DFT results

## ordered In0.8Ga0.2As in Cm
PET-OMAD-S+D3(BJ) (machine-learned potential) results
cell volume per atom: 26.3 Å³ per atom

## ordered In0.5Ga0.5As in P3m1
PBE+D3(BJ) results
cell volume per atom: 25.7 Å³ per atom

## BaSi2 in Fddd
DFT (PBEsol) results
cell volume per atom: 24.9 Å³ per atom
observed: BaSi2 (P-3m1): volume 25.20 Å³/atom (diffraction)

## ordered Sn0.25Si0.25Ge0.5 in P-4m2
DFT (PBE) results
cell volume per atom: 25.6 Å³ per atom